First-principles data

Within PET-OMat-S (machine-learned potential), NaAgC$_{2}$ [P4/mmm] is found to have a volume of 19.2 Å3/atom.
Within SevenNet-0 (machine-learned potential), CuAgMnSiS$_{4}$ [I$\bar{4}$] is found to have a volume of 20.0 Å3/atom.
Ta2TiNb3Mo10 [Amm2] was studied in r²SCAN, where its volume equals 16.3 Å3/atom.
Within r²SCAN, Na$_{4}$LiSbO$_{5}$ [Cm] is found to have a volume of 12.6 Å3/atom.
Ti$_{12}$Sn$_{3}$Pb [Imm2] was studied in r²SCAN, where its volume equals 17.9 Å3/atom.
Co$_{5}$NiCu$_{10}$ [Amm2] was studied in EAM (force field), where its volume equals 11.5 Å3/atom.
In the lab, KOsF6 (R-3) shows a volume of 15.14 Å³/atom (diffraction). Within PBEsol, potassium hexafluoroosmate(V) (KOsF$_{6}$) [R$\bar{3}$m] is found to have a volume of 15.4 Å3/atom.
Within PET-OMat-S (machine-learned potential), Tl2TeCl4IBr [I4] is found to have a volume of 35.0 Å3/atom.